Computed values

Compound, Space group, System, observed, Method, Remark, Result
ScHfCo4, F-43m, -, -, PET-OMat-S (machine-learned potential), -, lowest ω_opt(Γ) (< 0 if imaginary) 121.6 cm⁻¹
CdHg3Te4, No. 160, under an applied pressure of 1.5 GPa, -, r2SCAN+D3(BJ)-ATM, -, average volume per atom 33.8 Å³/atom
AlGa3S2Te4, No. 1, -, -, r2SCAN, -, average electron effective mass 0.32 mₑ
ScSbO4, No. 12, -, -, r2SCAN, -, lowest ω_opt(Γ) (< 0 if imaginary) 104.4 cm⁻¹
Ag2Ga2S3Te, No. 156, constrained to the In2Ga2S3Te lattice, -, HISS+SOC, -, calculated electronic band gap 0.00 eV
Na3InI2Cl4, No. 2, -, -, r2SCAN+D3(BJ)-ATM, -, calculated electronic band gap 2.55 eV
tetragonal perovskite potassium niobate, -, -1% strain applied along the [001] axis, unstrained KNbO3 (P4mm): volume 12.98 Å³/atom (diffraction), r2SCAN, -, average volume per atom 12.9 Å³/atom
Cu2ZnI2Cl2, No. 35, -, -, r2SCAN+SOC, -, hole conductivity effective mass (directional harmonic mean) 0.925 mₑ; excess enthalpy over a mechanical mixture of P-42m Cu2ZnI4 and P-42m Cu2ZnCl4 15.74 meV/atom
CoAu2AgIn, No. 156, -, -, PET-OMat-S (machine-learned potential), -, lowest ω_opt(Γ) (< 0 if imaginary) 56.87 cm⁻¹
Ga2B2N3Sb, R3m, -, -, HSE06, -, DOS near EF (about ±0.2 eV) 0.087 states/eV per atom
K6Hg3O, No. 12, under an applied pressure of 1 GPa, -, r2SCAN, -, DOS near EF (about ±0.2 eV) 0.557 states/eV per atom
CaAl2Ge2O8, P-3, -, -, r2SCAN+D3(BJ)-ATM, -, average electron effective mass 0.44 mₑ
Sc2Mn3Fe, No. 166, -, -, RPA@PBEsol, doubtful: it includes the strain energy of another functional's geometry, formation energy -0.14 eV/atom
TaRhRu2, No. 119, constrained to the TaRhCu2 lattice, -, r2SCAN, -, resistivity ρ at 300 K 13.5 micro-ohm cm
In2Ga4NP4As, P1, +1% biaxial strain in the (100) plane, -, HLE17, -, calculated min. direct gap 0.503 eV
Hf2Si2TeSe, P4mm, -, -, r2SCAN, -, bulk modulus B 51 GPa
Mo2Si3C5, No. 160, -, -, vdW-DF3-opt1, -, formation energy 0.16 eV/atom
Ba2TiGeO6, No. 225, -, -, rigid-ion Morse (force field), without LO-TO splitting, highest-frequency Γ mode without LO–TO splitting 785 cm⁻¹
CaNi2SiAs, I4mm, -, -, PET-OMat-S (machine-learned potential), -, average volume per atom 15.9 Å³/atom
In5SnBi2SbTe, No. 1, -, -, MACE-MPA-0+D3(BJ) (machine-learned potential), -, average volume per atom 36.3 Å³/atom
Cd4PbS5, No. 139, -, -, HSE06, -, calculated electronic band gap 0.00 eV
Ta2Co3Cu, No. 166, "[0001], [1-100] shear strain component = +2.25%", -, r2SCAN, without LO-TO splitting, highest-frequency Γ mode without LO–TO splitting 396 cm⁻¹
alpha-tin monoselenide, -, +1.6% strain applied along the [100] axis, "unstrained SnSe (orthorhombic layered, Pnma): smallest direct gap 1.06 eV (single crystal, 300 K, spectroscopic ellipsometry)", evGW@r2SCAN, -, calculated min. direct gap 1.405 eV
thortveitite (scandium disilicate), -, under biaxial strain of -1.2% in the (001) plane, "unstrained Sc2Si2O7 (thortveitite, C2/m): refractive index 1.756 (single crystal, at 589 nm, least principal value)", PBEsol, -, lowest ω_opt(Γ) (< 0 if imaginary) 138.2 cm⁻¹; average high-frequency dielectric constant 3.595; zero-frequency electronic refractive index (directional average) 1.896